DFT (LDA) gives cubic Cl3CsHg a volume of 28.4 Å³ per atom. Experimentally, it has a volume of 32.20 Å³/atom (diffraction).
DFT-PBE gives scheelite-type lead molybdate a volume of 15.7 Å³ per atom. As measured, it has a volume of 14.88 Å³/atom (diffraction).
AM05 gives the neutral point defect As_{i} in AsMgNa (space group P4/nmm, no. 129) (cell size N_atoms = 48) a net spin moment of the cell of 0.986 μB and a largest spin moment on one atom of 0.143 μB.
PBE+D3(BJ) gives HfS3SeTa (space group P3m1, no. 156) a density of states within about 0.4 eV of the Fermi level of 0.316 states/eV per atom.
PET-MAD-S 1.6+D3(BJ) (machine-learned potential) gives a neutral S vacancy (site 4 of 4) in SnSSe (space group P3m1) (36-atom cell, from the pure elements) a formation energy of 1.78 eV.
r2SCAN+D3(BJ) predicts that a two-dimensional crystal of hexagonal gallium telluride (2-layer) has an electron affinity of 3.93 eV.
DFT-PBE gives the (001) surface of Mg2ZnO3 (space group Immm) (18.1 Å film) a mean distance to the nearest neighbour of 2.089 Å, a distance between the film's outermost nuclei of 16.65 Å and a shortest distance between two atoms of 2.010 Å.
PBE+D3(BJ) predicts that a two-dimensional crystal of S3SeW2 (space group Pmc2_1, no. 26) (layer number N = 1) has a cleavage energy of 0.56 J/m².
DFT-PBEsol predicts that a (100)-oriented Cd2HgMg2Se4Te surface (space group C2, no. 5) (film 14.5 angstroms in thickness) (remark: doubtful: the cells may differ in a second way, such as a distortion that only some of them made, so their differences needn't come from the stated change) has an electron affinity of 4.65 eV.
DFT (LDA) gives Cl2CsRb (space group P4/mmm, no. 123) a highest zone-centre vibration of the computed cell of 156.1 cm⁻¹ and an energy of mixing from RbCl and CsCl in the Pm-3m structure of 12.45 meV/atom.
DFT-r2SCAN predicts that the neutral point defect Se_{Na} in sodium selenate (space group Fddd, no. 70) (cell size N_atoms = 28) has a net spin moment of the cell of 0.999 μB and a largest spin moment on one atom of 0.521 μB.
DFT-PBEsol predicts that SrPd3Pt2 (space group Cmmm) has a volume of 18.1 Å³ per atom.
LDA+U predicts that a two-dimensional crystal of O1-cobalt dioxide (space group P-3m1, no. 164) (layer number N = 1) has a net magnetic moment of 0.33 μB per atom.
DFT-r2SCAN predicts that AsNbPTa (space group Imm2, no. 44) has a density of states within about 0.2 eV of the Fermi level of 0.158 states/eV per atom.
optB88-vdW gives the point defect Ga_{Al} (next to 9 Al and 5 Ru) in Al3Ru2 (space group I4/mmm, no. 139) (substitution level 1/27) (remark: doubtful: it includes the strain energy of another functional's geometry) a substitution energy of 0.74 eV.
r2SCAN+D3(BJ) predicts that the (100) surface of Sc4O3Se2S (space group C2) (13.2 Å film) (remark: doubtful: the cells may differ in a second way, such as a distortion that only some of them made, so their differences needn't come from the stated change) has an ionization potential of 5.34 eV.